Calculated properties

Experimentally, unstrained InSe (P-6m2) has a band gap of 1.31 eV (4 K, near-band-edge photoluminescence peak). epsilon-InSe (space group P-6m2) (-1% (0001) biaxial strain) was studied in B3PW91, where its computed smallest direct gap equals 1.555 eV. BaH2 (space group P4_2/mnm) was studied in r²SCAN, where its energy relative to the P63/mmc structure equals 159.6 meV/atom. Hf2TiNbN4 (space group Cmmm) (+1% biaxial strain in the (001) plane, other dimensions held) was studied in GGA-PBE, where its computed band gap equals 0.00 eV. AuCrO2 (space group R-3m) was studied in r²SCAN (remark: not the ground state), where its largest spin moment on one atom equals 2.901 μB.